Simulation summary

Measurements on Sr2MgMoO6 (I4/m) find a band gap of 2.7 eV (powder, diffuse reflectance). At the DFT-HSE06 level, Sr2MgMoO6 (space group I4/m, #87) shows a computed energy band gap of 3.65 eV. At the r2SCAN+rVV10 level, TlSe-type InGaSe2 (space group I4/mcm) shows a ρ_calc of 5.62 g cm⁻³, an E_compound − E_competing phases of 86 meV per atom, a crystal binding energy relative to isolated atoms of 3.35 eV atom⁻¹ and a density of states at the Fermi level of 0.03 per eV per atom. At the DFT-r2SCAN level, PaOsPO (space group P4/nmm, #129) shows a formation energy per atom of -2.01 eV atom⁻¹. At the DFT-HSE06 level, Zn2(NH2)F3 (space group Cm, #8) shows a computed smallest valence-to-conduction band separation at the same k-point of 5.13 eV and a ρ_calc of 3.36 g cm⁻³.